| Formula | Space group | Case | Method | Remark | Result | experiment |
|---|---|---|---|---|---|---|
| PbTaS3 | Pma2 | - | r2SCAN+rVV10 | - | theoretical bandgap energy 0.0 eV | PbTaS3 (phase not stated): band gap = 0 eV (a metal, no gap) |
| Ti2SiO6 | C222 | - | HSE06 hybrid DFT | - | theoretical bandgap energy 5.4 eV | - |
| Na2BaVSe4 | P-421c | - | r2SCAN meta-GGA | - | magnetization M 0.1 μ_B/atom | - |
| Cs2RbAuGe4 | Pmn21 | - | r2SCAN+rVV10 | - | formation energy -0.3 eV per atom | - |
| RbMgMnSb2 | I-4m2 | double counting: fixed, kelvin: 600 | PBEsol+DMFT at 600 K with a fixed double counting | - | smaller of the magnetic-ion shares of the valence and conduction band edge states in DMFT, taken as 0 when no gap exists or a wide band sets it 0.0 % | - |
| CsLuO2 | R-3m | - | r2SCAN meta-GGA | - | V/N 18 A^3/atom | - |
| rosiaite (PbSb2O6) | - | - | an optimally tuned hybrid with spin-orbit coupling | - | theoretical bandgap energy 3.8 eV | optical gap = 3.54 eV (taking the edge as indirect, at an unstated temperature, by diffuse reflectance, on a powder) |
| Dy2CoTcO6 | P21/c | - | HSE06 hybrid DFT | 4f moments left out | magnetization M 0.6 μ_B/atom | - |
| Ni2CoGa | P4/mmm | - | r2SCAN meta-GGA | - | formation energy -0.2 eV per atom | - |
| Cs2NiVF6 | Fm-3m | - | r2SCAN meta-GGA | - | theoretical minimum vertical gap between the valence and conduction bands 2.61 eV | - |
| MnPdF4 | P-421m | - | r2SCAN+U | - | theoretical bandgap energy 1.6 eV | - |
| FeAsO4 | I-4 | - | DFT (PBE) | - | V/N 19 A^3/atom | FeAsO4 (P21/c): volume = 12.36 Å³/atom (diffraction) |
| AgAlSiTe4 | I-4 | - | r2SCAN meta-GGA | - | V/N 31 A^3/atom | - |
| 2H-MoTe2 | P63/mmc | - | r2SCAN+rVV10 | - | V/N 26 A^3/atom | volume = 24.96 Å³/atom (diffraction) |
| Li2TlFeO4 | I-42m | - | r2SCAN meta-GGA | - | largest atomic magnetic moment 3.65 Bohr magnetons; μ_0M 0.00 T; lowest energy among non-FM spin configurations, referenced to FM -20 meV per magnetic atom | - |
| Gd3AuN | Pm-3m | - | r2SCAN meta-GGA | - | bulk modulus 93 GPa | - |
| Cs2Si2Se5 | I-42m | - | HSEsol | - | theoretical minimum vertical gap between the valence and conduction bands 3.14 eV; density 3.81 g/cm3; energy above the convex hull of competing phases 22 meV/atom | - |
| Ba2SrWO6 | R-3 | - | HSEsol | - | V/N 15 A^3/atom | - |
| FeMo(SO4)3 | P21/c | - | r2SCAN meta-GGA | the magnetic order is undecided | largest atomic magnetic moment 3.89 Bohr magnetons; μ_0M 0.11 T; lowest energy among non-FM spin configurations, referenced to FM -58 meV per magnetic atom | - |
| CsWF4 | P4/mmm | - | r2SCAN+U | - | largest atomic magnetic moment 1.47 Bohr magnetons; μ_0M 0.00 T; lowest energy among non-FM spin configurations, referenced to FM -69 meV per magnetic atom | - |
| SrHg2ZnO4 | I4/mcm | - | r2SCAN meta-GGA | - | formation energy -1.4 eV per atom | - |
| CdCr2O7 | R-3c | - | r2SCAN+U | - | theoretical minimum vertical gap between the valence and conduction bands 2.69 eV | - |
| BaMg4GeAs2 | R-3m | - | r2SCAN+rVV10 | - | density 3.84 g/cm3; energy above the convex hull of competing phases -1 meV/atom; cohesive energy 3.31 eV per atom | - |
| Rb2Al2Se3S | Cm | - | r2SCAN+rVV10 | - | density 3.38 g/cm3; energy above the convex hull of competing phases 31 meV/atom; cohesive energy 3.91 eV per atom | - |